{"compound": "Cu2CdSiS3Te", "space_group": "Cm", "method": "HSE06", "lattice parameter a [Å]": 8.047, "b-axis lattice constant [Å]": 7.946, "cell length c [Å]": 6.615, "mass per unit volume [g/cm³]": 4.752, "⟨dNN⟩ [Å]": 2.290, "conventional unit cell angle β [degrees]": 125.7}
{"compound": "monoclinic ZrO2", "system": "sheared by +2.25% between the [100] and [010] axes", "method": "rigid-ion Morse (force field)", "strain-induced change in total energy [meV per atom]": 3.203, "stress in shear [GPa]": 3.859}
{"compound": "HgIn4P4S", "space_group": "R3m", "method": "GGA-PBEsol", "formation enthalpy [eV atom⁻¹]": -0.22}
{"compound": "alpha-PbO2-type GeO2", "system": "-1% (010) biaxial strain", "observed": "unstrained GeO2 (P42/mnm): volume 9.22 Å³/atom (diffraction)", "method": "MS-B86bl", "V/N [A^3/atom]": 9.2}